r2SCAN+rVV10 gives HgZnGeTe$_4$ (I$\bar{4}$) a shear modulus of 17 GPa and a Young's modulus of 44 GPa.

r²SCAN predicts that the (201) facet of Ga$_8$Sn$_2$O$_{15}$ (C2/c) has a surface energy of 0.15 J/m2.

r²SCAN gives Sc$_2$BiSb (R$\bar{3}$m) a bulk modulus of 67 GPa.

r²SCAN gives ZrSi2 (Cmcm) (spin-orbit: if heavy) a phonon-limited resistivity at 300 K along the best direction of 12.41 μΩ cm, a ratio of the highest to the lowest resistivity by direction of 2.76, a phonon-limited resistivity at 77 K by Ziman's formula in r2SCAN, with any correction for spin-orbit coupling of 1.38 μΩ cm, a rise of the phonon-limited resistivity with temperature at 300 K in r2SCAN, with any correction for spin-orbit coupling of 0.411 % per K, a Drude lifetime of the electrons at 300 K in r2SCAN, with any correction for spin-orbit coupling of 20.7 fs and a plasma energy in r2SCAN, with any correction for spin-orbit coupling of 3.74 eV.

r²SCAN predicts that the (10$\bar{1}$) facet of SrAl$_2$GeO$_6$ (P2$_1$/c) has a surface energy of 1.20 J/m2.

Experiment gives CsSnCl3 (cubic perovskite, Pm-3m) a band gap of 2.83 eV (powder, 300 K, UV-visible diffuse reflectance). HSE06 gives CsSnCl$_3$ (cesium tin trichloride) (Pna2$_1$) a calculated least direct gap of 3.20 eV.

r²SCAN gives the (101) facet of ScGa$_2$Ge (P4/mmm) a work function of 4.16 eV.

r²SCAN predicts that KSr$_2$P (R$\bar{3}$m) has a shear modulus of 5 GPa and a Young's modulus of 13 GPa.

r2SCAN+rVV10 predicts that Sr7LaSi16 (Cmmm) has a density of 3.69 g/cm³, an energy above competing phases of 59 meV/atom, a cohesive energy of 4.38 eV/atom and a states at Fermi level of 0.43 per eV per atom.

r²SCAN gives B1 quicklime (temperature: 600) a lattice thermal conductivity along c at 600 K by the Boltzmann equation in r2SCAN of 12.35 W/(m K).

r²SCAN gives Sc$_4$N$_3$ (Cmmm) a density of 3.99 g/cm³, an energy above competing phases of 33 meV/atom, a cohesive energy of 6.21 eV/atom and a states at Fermi level of 0.40 per eV per atom.

a thermal average over PBEsol's bands (fitted to HSE06's) gives In$_3$AlO$_6$ (R$\bar{3}$) (carriers: electrons) an electrons' conductivity mass on HSE06's bands of 0.268 mₑ.

Boltzmann equation in r2SCAN+rVV10 gives Ag$_3$AuGa$_4$Te$_8$ (P222$_1$) a ratio of the best direction's lattice thermal conductivity to the worst's at 300 K by the Boltzmann equation in r2SCAN of 1.05, a lattice thermal conductivity in its worst direction at 300 K by the Boltzmann equation in r2SCAN of 0.54 W/(m K), a mean width of the phonons, as a share of their frequency, at 300 K by the Boltzmann equation in r2SCAN of 5.33 % and a mean lattice thermal conductivity in r2SCAN with dispersion forces at 300 K of 0.56 W/(m K).

As measured, BaTiO3 (P4mm) has a formation enthalpy of -1659.8 kJ/mol (298 K). HSE06 predicts that h-BTO has a formation energy of -3.22 eV/atom.

PBE0, of the electrons alone, at long wavelengths gives CsSbO$_3$ (C2/m) a birefringence of 0.069 and a refractive index of 1.799.

r2SCAN, with a core hole predicts that Rb3BaBi4O12 (P4/mmm) (element: O) has a mean O 1s binding energy with a core hole of 527.69 eV and a range of the O 1s binding energies over the sites of 0.71 eV.

Meep, on r2SCAN predicts that WRuB4 (P-6m2) has a wire-grid extinction ratio at 248 nm of 37.3 dB and a wire-grid transmittance at 248 nm of 43 %.

r2SCAN+DMFT at 600 K with a fixed double counting predicts that Mn$_8$FeGe$_7$N$_{16}$ (P2) has a resistivity's change with a tenth of the assumed scattering rate of 2 %, a paramagnet's power factor at 600 K by DMFT of 0.2 μW/(cm K²) and a paramagnet's electronic thermal conductivity at 600 K by DMFT of 0.6 W/(m K).

r2SCAN+U predicts that Sr$_3$WO$_6$ (tristrontium tungstate) (P2$_1$/c) (temperature: 300) has a lattice thermal conductivity in its best direction at 300 K by the Boltzmann equation in r2SCAN+U of 1.57 W/(m K), a mean lattice thermal conductivity with one isotope of each element at 300 K by the Boltzmann equation in r2SCAN+U of 1.45 W/(m K), a share of the heat-carrying phonons' scattering that is by four-phonon collisions at 300 K by the Boltzmann equation in r2SCAN+U of 8.8 %, a free path beyond which half of the heat is carried at 300 K by the Boltzmann equation in r2SCAN+U of 15.8 nm, a lattice thermal conductivity along a at 300 K by the Boltzmann equation in r2SCAN+U of 1.36 W/(m K) and a lattice thermal conductivity along b at 300 K by the Boltzmann equation in r2SCAN+U of 1.48 W/(m K).

Boltzmann equation in PET-MAD, on a structure that the potential relaxed and DFT didn't predicts that CsInTeBrClO$_3$ (P$\bar{1}$) (temperature: 300) has a share of the lattice thermal conductivity that is tunnelling between modes at 300 K by the Boltzmann equation in a learned potential of 28.71 %, a share of the heat-carrying phonons' scattering that is by four-phonon collisions at 300 K by the Boltzmann equation in a learned potential of 13.4 %, a free path beyond which half of the heat is carried at 300 K by the Boltzmann equation in a learned potential of 6.3 nm, a lattice thermal conductivity along a at 300 K by the Boltzmann equation in a learned potential of 0.54 W/(m K), a lattice thermal conductivity along b at 300 K by the Boltzmann equation in a learned potential of 0.79 W/(m K) and a lattice thermal conductivity along c at 300 K by the Boltzmann equation in a learned potential of 0.39 W/(m K).

PBEsol gives ScTi$_4$N$_4$ (I4/m) a bulk modulus of 229 GPa.

r2SCAN+rVV10 gives Sr7LaBi6Br2 (P4/mmm) a bulk modulus of 34 GPa.

HSE06 predicts that Rb4TlZr7Ti4Nb7O42 (P1) has a calculated least direct gap of 4.92 eV, a density of 4.14 g/cm³ and an energy above competing phases of 47 meV/atom.

DD-r2SCANH with spin-orbit coupling predicts that Cd2PI (I-42d) has a calculated band gap of 2.30 eV.